Simulation summary

Within DFT-r2SCAN, Dy2ThRu [Pnma] is found to have a D_calc of 9.97 g/cm3, a signed distance to the hull of all other phases (positive above) of -30 meV per atom and an electronic DOS g(EF) of 0.83 per eV per atom.
Within DFT-r2SCAN, Sc2Sb [P4/nmm] is found to have a bulk modulus of 77 GPa.
Within DFT-r2SCAN, monoclinic ordered NbW₂.₅Mo₂.₅ [C2/m] is found to have a modulus of elasticity in shear of 128 GPa and an elastic modulus of 332 GPa.
Within a hydrogen-like model (on r²SCAN's band mass), a Bi dopant on a Si site in rhombohedral Si₁₉Te₈ [R3c] (remark: a hydrogen-like estimate) is found to have a donor ionization energy of 0.00 eV and a depth of the deepest CTL from the closest band edge of 0.00 eV.
Within DFT-r2SCAN, a (001)-oriented surface of orthorhombic BaSiO₃ is found to have an electron affinity Eea calculated with a semilocal XC functional of 0.18 eV and a semi-local DFT ionization potential (IP) of 5.51 eV.
monoclinic Ti₂Ga₂La₈O₁₉ [Pm] was studied in DFT-r2SCAN, where its average volume per atom equals 15.9 Å3/atom.
Within DFT-r2SCAN, a (110)-oriented surface of C15 Co₂Zr [Fd-3m] is found to have a surface energy σ of 2.43 J/m².
tetragonal CaLiN [P4₂/mmc] was studied in DFT-HSE06, where its computed VBM–CBM gap equals 2.06 eV.
A (001)-oriented surface of tetragonal ordered Zr₀.₇₅Ti₀.₂₅O₂ [I-42m] was studied in band alignment (HSE06, as a correction to r²SCAN) (remark: about 0.5 eV less on a face of like energy), where its HSE06 valence band offset (hole barrier) from GaAs equals 3.40 eV.
Within DFT-r2SCAN, orthorhombic CoCs₂O₃ [Cmce] is found to have a modulus of elasticity in shear of 15 GPa and an elastic modulus of 38 GPa.
Within DFT-r2SCAN, a (001)-oriented surface of tetragonal Sn₃La₆O₂ [I4/mmm] (remark: on (001), N next to La, H to La and Sn) is found to have an Ea(NH₃* dissociation, r2SCAN) of 1.11 eV, a kinetic barrier to dissociative adsorption of NH₃ gas with the r2SCAN meta-GGA of 0.28 eV, a r2SCAN dissociative adsorption energy of NH₃ (adjacent fragments) of -0.25 eV and a transition-state energy ETS for dissociative adsorption of NH₃ (r²SCAN) of 0.283 eV.
A (100)-oriented surface of rock salt YAs was studied in DFT-r2SCAN, where its r2SCAN-calculated energy of nondissociative adsorption of H₂ equals -0.13 eV.
monoclinic FeMnSi₂ [P2₁] was studied in DFT-r2SCAN, where its average volume per atom equals 11.3 Å3/atom.
trigonal Zn₄Mg₇SrO₁₂ [P3m1] was studied in r²SCANh, where its computed VBM–CBM gap equals 4.19 eV.
cubic CaLi₂ [Fd-3m] was studied in DFT-r2SCAN, where its average volume per atom equals 28.5 Å3/atom. Experiment gives CaLi2 (Fd-3m) a volume of 28.94 Å³/atom (diffraction).
orthorhombic Y₂CaS₄ [Pnma] was studied in DFT-r2SCAN, where its electron DOS mass equals 0.70 m0, its hole DOS mass equals 1.63 m0, its minimum energy separation to the next conduction band for states near the CBM equals 0.20 eV, its smallest principal value of the conduction-band effective mass tensor equals 0.33 m0, its largest principal value of the conduction-band effective mass tensor equals 1.33 m0 and its splitting between the spin-up and spin-down conduction band minima equals 0.00 eV.
rhombohedral Tl₃Pt₂ [R-3c] was studied in DFT-r2SCAN, where its D_calc equals 13.40 g/cm3, its signed distance to the hull of all other phases (positive above) equals 34 meV per atom, its E_coh per atom equals 3.64 eV per atom and its electronic DOS g(EF) equals 0.44 per eV per atom.
Within DFT-HSE06, cubic perovskite SrSiO₃ is found to have a computed smallest direct gap of 5.53 eV, a D_calc of 5.59 g/cm3 and a signed distance to the hull of all other phases (positive above) of 310 meV per atom. When SrSiO3 (hexagonal SrSiO3) is measured, the density is 3.65 g/cm³ (single crystal).
tetragonal BePd₂ [I4/mmm] was studied in DFT-r2SCAN, where its D_calc equals 9.92 g/cm3, its signed distance to the hull of all other phases (positive above) equals -14 meV per atom, its E_coh per atom equals 4.50 eV per atom and its electronic DOS g(EF) equals 0.30 per eV per atom.
Within DFT-r2SCAN, TiTa3N4 [Pm-3m] is found to have a heat of formation of -1.24 eV per atom.
orthorhombic SnCoY [Pnma] (nonmagnetic calculation) was studied in DFT-r2SCAN, where its heat of formation equals -0.42 eV per atom.
orthorhombic CrCuO₄ [Cmcm] was studied in r²SCAN+U+rVV10, where its bulk modulus equals 87 GPa.
Within DFT-r2SCAN, monoclinic ZnLiKP₂O₇ [P2₁/c] is found to have a magnetization M of 0.00 μB/atom.
rhombohedral FeZn₂SbO₆ [R3] was studied in DFT-HSE06, where its computed smallest direct gap equals 3.81 eV, its D_calc equals 6.33 g/cm3 and its signed distance to the hull of all other phases (positive above) equals 30 meV per atom.